Simulation summary

HSE06 gives Mg₇W₃Mo₃(OH)₂N₁₂ in P3m1 a computed smallest direct gap of 2.14 eV and a computed band gap including spin-orbit coupling of 0.88 eV.
HSE06 predicts that Rb₂WO(O₂)F₄ in Cmc2₁ has a computed smallest direct gap of 5.03 eV and a computed band gap including spin-orbit coupling of 4.98 eV.
HSE06 gives LiScIrSb in F4̄3m a computed smallest direct gap of 1.67 eV, a computed band gap including spin-orbit coupling of 1.51 eV, a density of 9.32 g/cm^3 and an energy relative to the most stable decomposition products of -9 meV/atom.
HSE06 predicts that magnesium hafnate in R3̄ has a computed smallest direct gap of 6.78 eV.
HSE06 gives α-lanthanum metaborate a computed smallest direct gap of 7.40 eV.
r2SCAN+U gives Cs₇Mo₃O₁₃ in P2₁/m a computed smallest direct gap of 1.88 eV.
HSE06 gives SrPbS₂ in R3̄m a computed smallest direct gap of 2.46 eV.
r2SCAN gives Sr₆Mn₂Fe₂O₁₃ in Cmmm a computed smallest direct gap of 1.29 eV.
HSE06 predicts that Na2Mo6Se3S3 in P-3 has a computed smallest direct gap of 0.40 eV.
r2SCAN gives Li3Ta8Ru3Ir5Sn3Ge5 in R3m a computed smallest direct gap of 1.02 eV.
HSE06 predicts that HgTiO3 in R-3 has a computed smallest direct gap of 3.05 eV and a computed band gap including spin-orbit coupling of 2.96 eV.
HSE06 predicts that CaBe₂N₂ in I4/mcm has a computed smallest direct gap of 2.78 eV.
Measurements on AgAlO2 (Pna21) find a band gap of 2.95 eV (orthorhombic β). HSE06 predicts that AgAlO2 in Pna21 has a computed smallest direct gap of 2.60 eV, a computed band gap including spin-orbit coupling of 2.34 eV, a density of 5.39 g/cm^3 and an energy relative to the most stable decomposition products of 43 meV/atom.
HSE06 predicts that Li₃BiZn₂O₆ in C2/m has a computed smallest direct gap of 3.25 eV.
HSE06 predicts that Ba₂TbGaSe₅ in Cmc2₁ (remark: 4f levels left out) has a computed smallest direct gap of 1.95 eV and a computed band gap including spin-orbit coupling of 1.83 eV.
HSE06 predicts that K₂MgTiO₄ in Pca2₁ has a computed smallest direct gap of 5.85 eV.
HSEsol predicts that Ca₆Zn₁₅Sb₁₄ in P3 (spin polarization neglected) has a computed smallest direct gap of 0.49 eV and a density of 5.60 g/cm^3.
HSE06 gives CdZn₂Sn₃O₉ in P3c1 a computed smallest direct gap of 2.81 eV and a computed band gap including spin-orbit coupling of 2.80 eV.
HSE06 predicts that CaTi₂O₅ in Pmmn has a computed smallest direct gap of 4.91 eV, a density of 3.44 g/cm^3 and an energy relative to the most stable decomposition products of 11 meV/atom.
Measurements on BaNb2O6 (C2221) find a band gap of 3.77 eV (powder, diffuse reflectance) and a band gap of 3.84 eV (powder, diffuse reflectance). HSE06 predicts that barium metaniobate in P4 has a computed smallest direct gap of 4.09 eV and a computed band gap including spin-orbit coupling of 3.93 eV.
HSE06 predicts that YO(OH) in P21/m has a computed smallest direct gap of 5.84 eV.
HSE06 gives Al₂GeTe in I4̄2d a computed smallest direct gap of 1.64 eV, a density of 3.94 g/cm^3 and an energy relative to the most stable decomposition products of -1 meV/atom.
HSE06 predicts that Sr4SmAsS4 in I4/m (remark: 4f levels left out) has a computed smallest direct gap of 1.75 eV and a computed band gap including spin-orbit coupling of 1.70 eV.
HSE06 gives MgCd₃O₄ in Pmn2₁ a computed smallest direct gap of 1.94 eV and a computed band gap including spin-orbit coupling of 1.94 eV.